Calculated properties

Q: What does DFT-LDA give for the (110) Al4Ni3Pt surface (P4/mmm) (6.1 Å thin film)?
A: The DOS within ~0.2 eV of EF is 0.466 states/eV per atom.

Task: estimate the PBE0@PBE result for the (11-20) AlGa2N3 surface (P3m1) (6.3 Å thin film).
Answer: calculated minimum vertical band gap 3.947 eV
Experimentally, AlGa2N3 (alloy, P63mc) has a band gap of 4.09 eV (film, photoluminescence peak).

Task: estimate the WC result for the (010) surface of HfTiSi2 (P21/m) (3.7 Å film) (remark: doubtful: it includes the strain energy of another functional's geometry).
Answer: specific surface energy 2.11 J m-2

Q: What does rev-vdW-DF2 give for ZrHfN2Cl2 (C2/m) (remark: doubtful: it includes the strain energy of another functional's geometry)?
A: The formation energy per atom is -2.10 eV/atom.

Q: What does DFT (PBE) give for Zr substituting for Hf in HfMoC2 (P-3m1) (1 in 9)?
A: The DOS within ~0.4 eV of EF is 0.417 states/eV per atom.

Task: estimate the SevenNet-0 (machine-learned potential) result for a neutral vacancy on the carbon sublattice in NbHfCN (P3m1) (36-site supercell, all Δμ = 0 relative to the elemental phases).
Answer: E_form 1.10 eV

Task: estimate the HSE06 hybrid DFT result for SrBaS3 (I4_1md) (remark: doubtful: it includes the strain energy of another functional's geometry).
Answer: enthalpy of mixing ΔH_mix from the I41md end members Ba2S3 and Sr2S3 20.20 meV/atom

Task: estimate the r2SCAN+D3(BJ) result for a sheet of ZrSnS4 (P2/m) (2 layers).
Answer: calculated electronic band gap 0.58 eV

Task: estimate the r2SCAN meta-GGA result for a sheet of InGaSe2.
Answer: ionization potential (IP) 6.14 eV

Q: What does HSE06@PBE give for the (010) ordered In0.75Al0.25As surface (Cm) (4.2 Å thin film)?
A: The calculated minimum vertical band gap is 2.349 eV.

Task: estimate the WC result for the (11-20) Si2CGe surface (R3m) (5.2 Å thin film) (remark: doubtful: it includes the strain energy of another functional's geometry).
Answer: specific surface energy 0.90 J m-2

Task: estimate the MACE-MPA-0 (machine-learned potential) result for Hg2Y2Cs2SeS5 (Amm2).
Answer: cell volume per atom 30.7 A^3/atom

Task: estimate the DFT (PBE) result for a neutral selenium-on-tellurium antisite defect (site 5 of 6) in Mo3WSe2Te6 (P3m1) (36-site supercell, all Δμ = 0 relative to the elemental phases) (remark: doubtful: it includes the strain energy of another functional's geometry).
Answer: E_form -0.93 eV

Q: What does MACE-MPA-0 (machine-learned potential) give for PtRu2Pd3Si3 (Amm2)?
A: The formation energy per atom is -0.55 eV/atom.

Task: estimate the DFT (PBE) result for La substituting for Sr in matlockite-type SrFCl (P4/nmm) (1 in 8).
Answer: calculated largest gap near EF 5.415 eV and calculated E_gap (HOMO-LUMO) 0.000 eV

Task: estimate the DFT-LDA result for a neutral vacancy on the yttrium sublattice (next to 1 S and 2 Se) in Y4SeSTe4 (Imm2) (supercell size: 30 atoms) (remark: doubtful).
Answer: calculated largest gap near EF 0.385 eV

Task: estimate the r2SCAN+D4 result for ZnCd3Se4 (I-42m) (remark: doubtful: the cell and its end members may not have kept one structure).
Answer: enthalpy of mixing ΔH_mix from the P4/nmm end members ZnSe and CdSe 20.76 meV/atom

Task: estimate the r2SCAN meta-GGA result for the (100) surface of O'3-NaNiO2 (C2/m) (7.5 Å film) (remark: doubtful: the cell's symmetry or starting geometry may have kept it from a lower structure).
Answer: specific surface energy 1.52 J m-2

Q: What does DFT (PBEsol) give for cadmium monoxide (F-43m)?
A: The cell volume per atom is 16.3 A^3/atom.
As measured, CdO (Fm-3m) has a volume of 12.95 Å³/atom (diffraction).

Q: What does DFT-LDA give for the (100) bct indium metal surface (7.7 Å thin film) (remark: doubtful)?
A: The work function is 4.04 eV.
Experimentally, In (I4/mmm) has a work function of 4.2 eV.

Task: estimate the DFT-LDA result for a free-standing 2D crystal of Sb2STe2 (R3m) (1-layer) (remark: doubtful).
Answer: ionization potential (IP) 5.98 eV

Task: estimate the MACE-MPA-0 (machine-learned potential) result for Ga3AlAs3Sb (Cm).
Answer: wavenumber of the lowest-lying optical phonon at the Brillouin zone centre (negative if imaginary) 53.20 cm⁻¹

Q: What does optB88-vdW give for a free-standing 2D crystal of ordered MoS1.5Se0.5 (P2_1/m) (1-layer)?
A: The formation energy per atom is -0.88 eV/atom.

Task: estimate the DFT (PBEsol) result for neutral nitrogen in an interstitial position in Ti8Li3O16 (P-4m2) (27-site supercell, all Δμ = 0 relative to the elemental phases).
Answer: E_form 2.48 eV

Q: What does r2SCAN+rVV10 give for Ni substituting for Co in fluorite-type CoSi2 (Fm-3m) (1 in 8)?
A: The DOS within ~0.4 eV of EF is 0.306 states/eV per atom.

Q: What does DFT (PBEsol) give for a (11-20)-oriented slab of manganese monoantimonide (~8 Å thick, outermost Mn replaced by Ti)?
A: The mean NN distance is 2.681 Å, the height difference Δz between the highest and lowest atoms is 6.228 Å and the nearest-neighbor distance between a substituted site and the rest of the film is 2.715 Å.

Q: What does r2SCAN meta-GGA give for the (110) β-carborundum surface (H-capped slab of thickness 4.6 Å)?
A: The electron affinity is 2.32 eV.

Task: estimate the DFT (PBE) result for Sn4Mn3MgNi8 (Pm-3m).
Answer: net spin moment 0.75 μB per atom

Q: What does DFT (PBEsol) give for the (110) B2 cobalt monoaluminide surface (Pm-3m) (8.0 Å thin film)?
A: The work function is 4.94 eV.

Task: estimate the DFT (PBE) result for Al4Ni11Cu (Pm-3m).
Answer: DOS within ~0.4 eV of EF 0.840 states/eV per atom and enthalpy of mixing ΔH_mix from the Fm-3m end members Cu3Al and Ni3Al -16.25 meV/atom

Task: estimate the PET-OMat-S (machine-learned potential) result for the (11-20) KO3Br surface (R3m) (6.0 Å thin film).
Answer: specific surface energy 0.10 J m-2

Task: estimate the DFT (PBEsol) result for the (001) CoRuSi2 surface (P2_1) (13.7 Å thin film).
Answer: mean NN distance 2.323 Å, slab thickness d between the centres of the outermost atoms 12.13 Å and shortest interatomic contact 2.259 Å